DFT results

Within LAK, ordered Cd₀.₅Hg₀.₅Te (space group R3m, no. 160) is found to have a V/N of 37.7 Å3/atom.
Within PBE+D3(BJ), NbWS₄ (space group Cm, no. 8) is found to have a V/N of 17.8 Å3/atom.
MnZn3P2O9 (space group C2/m) was studied in PBE+U, where its V/N equals 11.9 Å3/atom.
Within MACE-MPA-0+D3(BJ) (machine-learned potential), ordered Sn₀.₅Si₀.₅O₂ (space group C2, no. 5) ((010) plane strained biaxially by +2.4%) is found to have a V/N of 18.5 Å3/atom.
Rb₆O₂ClI (space group P4/mmm, no. 123) was studied in MACE-MPA-0 (machine-learned potential), where its V/N equals 34.4 Å3/atom.
Within r2SCAN, ordered Zr₀.₂₅Ti₀.₇₅O₂ (space group P2, no. 3) is found to have a V/N of 10.8 Å3/atom.
When KLaO2 (R-3m) is measured, the volume is 18.49 Å³/atom (diffraction). Within PET-OMat-S+D3(BJ) (machine-learned potential), KLaO2 (space group R-3m) is found to have a V/N of 18.4 Å3/atom.
AlGa₂As₃ (space group P3m1, no. 156) was studied in PET-OMAD-S (machine-learned potential), where its V/N equals 22.8 Å3/atom.